formula; space group; system; expt.; method; remark; result
orthorhombic Ag5CuSn2; Pmm2, orthorhombic; -; -; MACE-MPA-0 (machine-learned potential); -; softest optical mode frequency at q = 0 (negative if unstable) 46.33 cm^-1
rhombohedral Al5AsSb4; R3m, rhombohedral; -; -; PBEsol; -; hole conductivity effective mass (directional harmonic mean) 0.180 m₀
tetragonal CoNbMo2O10; P4mm, tetragonal; -; -; PBE; -; "density 4.129 g/cm³; average nearest-neighbor distance ⟨dNN⟩ 1.757 Å; unit-cell edge length a 6.971 Å"
CrGaS2Cl2; -; isolated sheet, in the unit cell of CrGaS2Br2; -; PBEsol; doubtful; valence band maximum below the vacuum level 6.10 eV
hexagonal Na3P; P63/mmc; -; -; HSE06; -; calculated band gap Eg 1.13 eV
monoclinic CSi3O8; C2/m, monoclinic; -; -; MACE-MPA-0 (machine-learned potential); -; heat of formation -1.86 eV atom⁻¹
monoclinic Li2Ba2Cd3Sn3; Cm, monoclinic; ε_biax = -1.5% in the (100) plane; -; PET-OMAD-S (machine-learned potential); -; "E_strained − E_unstrained 1.614 meV per atom; mean in-plane stress σ∥ (positive = tensile) -0.697 GPa"
Ga2AlAs3; Imm2; -1% biaxial strain in the (001) plane; -; PBEsol; -; average volume per atom 22.5 Å³/atom
Co3PtSi4; R3; -; -; GFN1-xTB (tight binding); without LO-TO splitting; highest phonon wavenumber at q = 0 (without LO–TO splitting) 391 cm^-1
h-BN; P63/mmc; +2% biaxial strain in the (0001) plane, other dimensions held; BN (hexagonal (h-BN), P63/mmc): smallest direct gap 6.4 eV (film, 300 K, photocurrent spectroscopy); HSE06@PBE; -; calculated smallest direct gap 4.626 eV
tetragonal SrTiN2; P4/nmm, tetragonal; -; -; PBE; -; compression modulus 121 GPa
21R-SiC; R3m, rhombohedral; +3% strain applied along the [1-100] axis; unstrained SiC (α, P63mc): electron mass 0.6 m_e (averaged effective mass); GFN1-xTB (tight binding); -; electron effective mass m* 0.58 m₀
rhombohedral Na3Fe3NiO8; R-3m, rhombohedral; -; -; PBE; doubtful: it includes the strain energy of another functional's geometry; heat of formation -1.38 eV atom⁻¹
cubic AlF3; -; +3% [001] uniaxial strain, lateral dimensions fixed; unstrained AlF3 (R-3c): band gap 11.0 eV (approximate value); GW (G0W0@LDA); -; calculated band gap Eg 12.15 eV
tetragonal Sr3HfTiO7; I4mm, tetragonal; ε_biax = -1.2% in the (001) plane; -; r2SCAN; -; average volume per atom 13.6 Å³/atom
rhombohedral LiNbCl6; R-3, rhombohedral; -; -; HSE06; -; calculated smallest direct gap 3.212 eV
orthorhombic MgCuCrO4; Pnma, orthorhombic; -; -; PBE+U; -; "unit-cell edge length a 9.609 Å; cell parameter along the b axis 6.344 Å; c-axis length 5.081 Å"
orthorhombic GaAl4Sb5; Imm2, orthorhombic; ε_biax = +0.75% in the (100) plane; -; PBEsol; -; softest optical mode frequency at q = 0 (negative if unstable) 48.60 cm^-1
monoclinic Cd2SSe; Cm, monoclinic; Cm configuration, 50% heteroatomic pairs; -; revPBE+D3(BJ); -; average volume per atom 26.8 Å³/atom
hexagonal LaFe3Si2; P6/mmm, hexagonal; -; -; SevenNet-l3i5 (machine-learned potential); -; average volume per atom 14.7 Å³/atom
orthorhombic TlGaSeTe; Fmmm, orthorhombic; -2% strain applied along the [100] axis; -; PET-OMat-S (machine-learned potential); -; "E_strained − E_unstrained 2.345 meV per atom; σ_uniaxial (tensile > 0) -1.240 GPa"
monoclinic InGa2AlO6; Cm, monoclinic; -; -; PBE+D3(BJ); doubtful: it includes the strain energy of another functional's geometry; heat of formation -2.06 eV atom⁻¹
Hg3Pb2SiCl18; -; sheet; -; HSE06@PBE; -; electron affinity (EA) 5.95 eV
rhombohedral CdPtH6; R-3, rhombohedral; at a pressure of 1.5 GPa; -; LDA; -; average volume per atom 8.3 Å³/atom